First-principles data

Formula  Space group  Functional  Remark  Formation enthalpy [eV atom⁻¹]  measured
ordered Ga0.8Al0.2P0.8As0.2  I-4m2  PBEsol  -  -0.42  -
ordered Ga0.2Al0.8Sb  Imm2  r2SCAN  -  -0.26  -
Bi3SbS4F4  Pm  r2SCAN+D3(BJ)  -  -1.41  -
FeAsO4  I41md  MS-B86bl  doubtful  -1.09  FeAsO4 (P21/c): formation enthalpy = -899 kJ/mol (298.15 K, calorimetry)
ordered Sr0.5Ca0.5AgCuSi2  C222  PBEsol  -  -0.36  -
Ru2TbB2  I4/mmm  PBEsol  -  -0.46  -
ScInGe2O7  C2  r2SCAN+rVV10  -  -2.35  -
SnCdSe2  P4/mmm  SCAN  doubtful: it includes the strain energy of another functional's geometry  -0.45  -
InCu2BTe2Se2  P1  r2SCAN  -  -0.21  -
LuRhPt  Imma  MACE-MPA-0 (machine-learned potential)  -  -0.97  -
GaCsAsH  P3m1  LDA  -  -0.42  -
ordered In0.75Ga0.25As0.25P0.25Sb0.5  Cm  SG4  -  -0.08  -